| compound | space group | system | method | theoretical electronic band gap [eV] | observed |
|---|---|---|---|---|---|
| Al2AsSb | Pmn21 | -4.5% uniaxial deformation along [010], cell otherwise fixed | HSE06 | 1.43 | - |
| InAlN2 | P3m1 | +1.5% biaxial strain in the (0001) plane, other dimensions held | PBE0 | 2.56 | Al0.5In0.5N (alloy, wurtzite, P63mc): optical gap = 2.56 eV (film, sputtered on sapphire, degenerate n-type 10^20-10^21 cm-3, Burstein-Moss shifted) |
| TiSe2O6 | P21/c | biaxially strained by +3% in the (100) plane, cell otherwise fixed | LDA | 2.25 | - |
| Sc2LuAlO6 | P-6m2 | - | HSE06 | 5.31 | - |
| Si2GeO6 | C2 | uniaxial [010] strain of -1% | optB88-vdW | 4.66 | - |
| SnHgS2 | R-3m | - | LDA | 0.00 | - |
| Cu2ZrBi2 | P-3m1 | - | PBE | 0.00 | - |
| BaSrHf2O6 | P4/mmm | lattice fixed to that of BaSrTi2O6 | PBE0 | 6.12 | - |
| MgGa2GeN4 | Pmm2 | (001) in-plane biaxial strain of +2% | mBJ | 2.20 | - |
| 2H-CuAlO2 | P63/mmc | biaxially strained by +2% in the (0001) plane, cell otherwise fixed | PBE+D4+U | 2.22 | - |
| Li4Y3GaSe8 | R3m | - | HSE06@PBE | 1.46 | - |
| MgZnO2 | P-4m2 | (001) in-plane biaxial strain of +2.4% | HSE06@PBE | 3.54 | MgZnO2 (alloy, P63mc): band gap = 4.5 eV (film) |
| GaS | - | nanosheet, in-plane strain: +1.2%, biaxial | HSEsol | 2.98 | - |
| SbNbSe2Te2 | P-6m2 | on the lattice of AsNbSe2Te2 | PBE+D3(BJ) | 0.00 | - |
| β-GaSe | - | (0001) in-plane biaxial strain of -0.8% | r2SCAN | 1.41 | unstrained GaSe (P63/mmc): band gap = 2.0 eV |
| MgCd2S2Se | P3m1 | -2.4% biaxial strain in the (11-20) plane | HSE06@PBE | 1.97 | - |